First-principles data

PET-OMat-S (machine-learned potential) gives rhombohedral Ti2GeN (R-3m, rhombohedral) a mean atomic volume of 13.1 Å3/atom. PBEsol gives trigonal AuCu5Sn6 (P-31m, trigonal) a mean atomic volume of 19.0 Å3/atom. r2SCAN+rVV10 gives BaReF6 (R-3m) a mean atomic volume of 14.6 Å3/atom. r2SCAN predicts that CuCdHgAlSe4 (I-4) has a mean atomic volume of 25.1 Å3/atom. r2SCAN predicts that monoclinic Cu4Zr2TeS5 (Cm, monoclinic) has a mean atomic volume of 20.1 Å3/atom. PBEsol predicts that orthorhombic SrCdH4F8 (F222, orthorhombic) has a mean atomic volume of 11.3 Å3/atom. PBEsol predicts that monoclinic Mo4Pd5Pt3 (C2, monoclinic) has a mean atomic volume of 14.7 Å3/atom. PBEsol+D3(BJ) predicts that rhombohedral Rb4CdP2 (R-3m, rhombohedral) has a mean atomic volume of 36.7 Å3/atom. PET-OMat-S (machine-learned potential) predicts that hexagonal Mg3Y3Cu2Ga (P-62m, hexagonal) has a mean atomic volume of 22.0 Å3/atom. PET-OMat-S (machine-learned potential) predicts that IrB2 (Pmmn) has a mean atomic volume of 9.5 Å3/atom. PBEsol predicts that orthorhombic Mg2TaN3 (Cmc21, orthorhombic) has a mean atomic volume of 13.1 Å3/atom. PET-OMAD-S+D3(BJ) (machine-learned potential) predicts that KScSeTe (R3m) has a mean atomic volume of 26.6 Å3/atom. PBEsol gives TlF (Pmmn) (remark: doubtful: it relaxed to a cell whose proportions differ from the given one's by over 8%) a mean atomic volume of 22.4 Å3/atom. When TlF (Pma2) is measured, the volume is 21.63 Å³/atom (diffraction). PBEsol predicts that tetragonal ScNiAlN (P4/nmm, tetragonal) has a mean atomic volume of 12.7 Å3/atom. PET-MAD-S 1.6 (machine-learned potential) predicts that orthorhombic Hf2TiMo9 (Immm, orthorhombic) has a mean atomic volume of 16.5 Å3/atom. r2SCAN predicts that tetragonal Ti4MnRh3 (P4/mmm, tetragonal) has a mean atomic volume of 14.2 Å3/atom. PET-OMat-S (machine-learned potential) gives cubic MgZrCo2 (Fm-3m, cubic) a mean atomic volume of 14.6 Å3/atom. SevenNet-l3i5 (machine-learned potential) gives tetragonal FePd2Zn (P4/mmm, tetragonal) a mean atomic volume of 14.2 Å3/atom. r2SCAN gives Mn3Fe8Si5 (Pm-3m) a mean atomic volume of 10.6 Å3/atom. r2SCAN predicts that monoclinic CuGaBr4 (C2, monoclinic) has a mean atomic volume of 29.8 Å3/atom. PBEsol predicts that monoclinic Ag2CuIn4 (C2/m, monoclinic) has a mean atomic volume of 20.6 Å3/atom. EAM (force field) gives tetragonal Ti3TaCoAl5 (P4mm, tetragonal) (remark: doubtful: it relaxed to a cell whose proportions differ from the given one's by over 8%) a mean atomic volume of 16.7 Å3/atom. PBEsol gives cubic Ta (Pm-3n, cubic) a mean atomic volume of 18.1 Å3/atom. As measured, Ta (P-421m) has a volume of 18.34 Å³/atom (diffraction). PBEsol gives Ba2SrPbO5 (P-42m) a mean atomic volume of 19.9 Å3/atom.